{"compound": "zincochromite (Cr2ZnO4)", "method": "HSE06 hybrid DFT", "calculated band-gap energy [eV]": 4.59}
{"compound": "cubic perovskite NbKO3", "lab value": "a = 4.018 Å (cubic perovskite)", "method": "rev-vdW-DF2", "a-axis lattice constant [Å]": 4.006}
{"compound": "FeLuO3 orthoferrite", "lab value": "volume = 10.94 Å³/atom (diffraction)", "method": "AM05", "mean atomic volume [Å³ per atom]": 10.8}
{"compound": "TiOCl", "space_group": "Pmmn", "method": "r2SCAN+rVV10", "aggregate shear modulus [GPa]": 27.6, "isotropic Young's modulus [GPa]": 67.8, "isotropic Poisson's ratio": 0.227, "elastic stiffness constant C11 [GPa]": 84.9, "elastic stiffness constant C12 [GPa]": 28.6, "elastic stiffness constant C13 [GPa]": 19.5}
{"compound": "cubic ThO2", "lab value": "shear modulus = 100.6 GPa (polycrystal, 298 K, resonance), Young's modulus = 240 GPa (ceramic, 99.5% pure, not fully dense (9.25 g/cm3)), Poisson's ratio = 0.28 (303 K, density 9700 kg/m3), C11 = 367 GPa (fluorite, single crystal, 300 K, ultrasonic pulse-echo), C12 = 106 GPa (cubic, single crystal, 298 K)", "method": "DFT-LDA", "aggregate shear modulus [GPa]": 101, "isotropic Young's modulus [GPa]": 262, "isotropic Poisson's ratio": 0.296, "elastic stiffness constant C11 [GPa]": 386, "elastic stiffness constant C12 [GPa]": 129, "elastic stiffness constant C13 [GPa]": 129}
{"compound": "K2Ca(CO3)2", "space_group": "R-3m", "lab value": "bulk modulus = 46.9 GPa (single crystal, 295 K, single-crystal and powder synchrotron XRD in a diamond anvil cell)", "method": "r2SCAN+rVV10", "bulk modulus B0 [GPa]": 58}
{"compound": "cubic ZrC", "lab value": "bulk modulus = 223 GPa (rock salt, single crystal, from measured single-crystal elastic constants)", "method": "BEEF-vdW", "bulk modulus B0 [GPa]": 222}
{"compound": "columbite-type Nb2NiO6", "method": "GGA-PBE", "remark": "in its own antiferromagnetic order", "magnetic moment per atom [μ_B/atom]": 0.00}